Sn₃Ti₁₀Sb₃ (0001) surface (space group P6̄2m, No. 189) by DFT (PBEsol) => surface energy 1.48 J/m2
Ga₄Mg₂La (0 1 5) surface (space group Immm, No. 71) by r2SCAN meta-GGA => work function 3.75 eV
CuCo₂P₂O₈ (space group P2₁/c, No. 14) by r2SCAN+U => net moment 0.00 μB/atom
Ba2SrUO6 (space group R-3), wavelength: 193 by HSE06 with independent particles => absorption coefficient at 193 nm on HSE06's bands 23.87 per μm, electronic permittivity by independent particles on HSE06's bands 3.73, Abbe number on HSE06's bands 32.8
Ba2GeP2 (space group P21/c) by HSE06+D3 => volume 28.0 Å³/atom
defect chalcopyrite cadmium gallium telluride by HSEsol => computed least direct gap 1.98 eV, computed band gap with spin-orbit coupling 1.64 eV, density 5.75 g/cm³, energy above competing phases -17 meV/atom; vs experiment: density = 5.77 g/cm³ (defect chalcopyrite)
defect chalcopyrite zinc indium telluride by r2SCAN+rVV10 => lattice thermal conductivity along a at 300 K by the Boltzmann equation in r2SCAN 3.60 W/(m K), lattice thermal conductivity along b at 300 K by the Boltzmann equation in r2SCAN 3.60 W/(m K), lattice thermal conductivity along c at 300 K by the Boltzmann equation in r2SCAN 3.38 W/(m K), free path beyond which half of the heat is carried at 300 K by the Boltzmann equation in r2SCAN 66.3 nm, mean lattice thermal conductivity with one isotope of each element at 300 K by the Boltzmann equation in r2SCAN 3.57 W/(m K), share of the heat-carrying phonons' scattering that is by four-phonon collisions at 300 K by the Boltzmann equation in r2SCAN 10.0 %; vs experiment: thermal conductivity = 2.1 W/(m K) (300 K)
ZnGa2GeN4 (space group I-42m) by perturbation theory (r2SCAN) => electronic permittivity, as AMSET was given it 5.6
Al₂Ir₂La (1 1 2) surface (space group P4/nmm, No. 129) by r2SCAN meta-GGA => work function 3.93 eV
Cu2MgIn2S5 (space group C2221) by vdW-DF-cx => energy of formation -0.69 eV/atom
ZnCo₂Si (3 3 1) surface (space group Fm3̄m, No. 225) by r2SCAN meta-GGA => surface energy 2.04 J/m2
InMg₂AgS₄ (space group Pmn2₁, No. 31), temperature: 600, bands: hse06, carriers: electrons, doping: 19 by perturbation theory (r2SCAN) => electronic permittivity, as AMSET was given it 4.8
Mg5RhPb (space group P4/mmm) by r2SCAN meta-GGA => net moment 0.00 μB/atom
ε-FeSi (space group P213) by DFT (PBEsol) => shear modulus 153 GPa, Young's modulus 379 GPa; vs experiment: shear modulus = 116.5 GPa (ultrasonic interferometry with synchrotron X-rays), Young's modulus = 310 GPa
MgSrH₄ (space group Cmc2₁, No. 36) by r2SCAN meta-GGA => net moment 0.00 μB/atom
MnErSi (space group Pnma, No. 62) by r2SCAN meta-GGA => energy of formation -0.68 eV/atom